Calculated properties

1. rhombohedral Al3MoO6 (No. 155), (01-12) face: r2SCAN+U surface energy 2.18 J/m2
2. tetragonal Ba2CdTi2O7 (No. 113): HSE06 hybrid DFT volume 18.1 Å³/atom
3. W3S7Br4 (P21/m): HSE06+D3 calculated band gap 2.49 eV
4. orthorhombic Co4Ni4PtAl (No. 65): r2SCAN meta-GGA volume 11.4 Å³/atom
5. cubic Ra2RhH6 (No. 225), (331) face: r2SCAN meta-GGA work function 2.04 eV
6. Mg2PN3 (Cmc21): r2SCAN meta-GGA shear modulus 94 GPa, Young's modulus 237 GPa
7. orthorhombic Cs2TeO4 (No. 62), (102) face: r2SCAN+rVV10 surface energy 0.32 J/m2
8. tetragonal Sr4Cu(AsO4)3 (No. 122): HSE06 hybrid DFT calculated least direct gap 3.30 eV, calculated band gap with spin-orbit coupling 3.25 eV
9. LiHf3NiPt2AlSn2 (Imm2): GGA-PBEsol energy of formation -0.82 eV/atom
10. tetragonal BeAlVO4 (No. 91): r2SCAN meta-GGA energy of formation -2.91 eV/atom
11. monoclinic Ba2PdPb (No. 11): GGA-PBEsol volume 34.9 Å³/atom
12. HfZrN2IBr (P21/m): r2SCAN meta-GGA shear modulus 17 GPa, Young's modulus 43 GPa
13. trigonal Li3Lu3Pd4Te14 (No. 156): r2SCAN+rVV10 energy of formation -0.84 eV/atom
14. orthorhombic HfZr2 (No. 63), (310) face: r2SCAN meta-GGA surface energy 1.90 J/m2
15. triclinic Bi4Ge5BO17F (No. 1): r2SCANh calculated band gap 4.37 eV
16. tetragonal Hf3AgTe (No. 129): r2SCAN+rVV10 net moment 0.00 μB/atom
17. tetragonal YNbO4 (No. 141): r2SCAN meta-GGA bulk modulus 136 GPa
18. monoclinic YMgAlGeO6 (No. 5): r2SCAN meta-GGA density 4.44 g/cm³, energy above competing phases 42 meV/atom, cohesive energy 6.01 eV/atom
19. Ra4SnAs4 (P42/nmc): r2SCAN+rVV10 bulk modulus 37 GPa
20. cubic ScRu2Ga (No. 225): r2SCAN meta-GGA shear modulus 72 GPa, Young's modulus 192 GPa
21. K2W2O7 (Cmce): r2SCAN meta-GGA density 4.88 g/cm³, energy above competing phases 28 meV/atom, cohesive energy 5.76 eV/atom
22. 3R-MoTe2: HSE06 hybrid DFT calculated band gap 1.18 eV; vs lab value: MoTe2 (2H, P63/mmc): band gap 0.88 eV (300 K, infrared measurement at ambient conditions)
23. tetragonal BaTa2O6 (No. 123): r2SCAN meta-GGA density 7.77 g/cm³, energy above competing phases 56 meV/atom, cohesive energy 7.12 eV/atom; vs lab value: BaTa2O6 (hexagonal, P6/mmm): density 7.65 g/cm³ (experimental density)
24. cubic InWO3 (No. 221): r2SCAN meta-GGA shear modulus 103 GPa, Young's modulus 267 GPa